hafnium niobium carbide HfNbC2 (No. 15)
functional: PET-OMat-S (machine-learned potential)
K0: 257 GPa

zirconium hafnium niobium nitride ZrHf2Nb2N5 (No. 44)
functional: MACE-MPA-0 (machine-learned potential)
atomic volume: 11.6 Å³/atom

GaBN2 (No. 187)
functional: r2SCAN+rVV10
calculated lowest direct band-gap energy E_dir: 2.032 eV

Rb2CdSnIBr5 (No. 47)
functional: revPBE+D3(BJ)
atomic volume: 37.7 Å³/atom

YB5C (No. 99)
functional: DFT (PBE)
ΔHf: -0.19 eV/atom

ordered Sn0.25Ge0.75O2 (No. 71)
functional: rigid-ion Morse (force field)
atomic volume: 10.0 Å³/atom

lithium metatitanate (No. 15)
functional: MACE-MPA-0 (machine-learned potential)
atomic volume: 9.0 Å³/atom

intermetallic CePdSn (No. 216)
functional: MACE-MPA-0 (machine-learned potential)
atomic volume: 25.9 Å³/atom
lab value: CePdSn (Pnma): volume 23.61 Å³/atom (diffraction)

Cu2ZnHfS4 (I-4), +2% uniaxial strain along [110]
functional: DFT (PBE)
remark: doubtful
hole effective mass mh* harmonically averaged over directions: 0.779 m_e

theta-alumina
functional: PET-OMAD-S (machine-learned potential)
atomic volume: 9.4 Å³/atom
lab value: volume 9.37 Å³/atom (diffraction)

cadmium manganese zinc sulfide CdMnZnS3 (No. 44), (001) plane strained biaxially by -0.75%
functional: PBE+U
total magnetic moment per atom: 0.00 μB/atom

B20 manganese monosilicide, (001) plane strained biaxially by -1.6%
functional: MACE-MPA-0 (machine-learned potential)
strain energy Es: 7.336 meV per atom
avg. in-plane stress (+ = tension): -6.328 GPa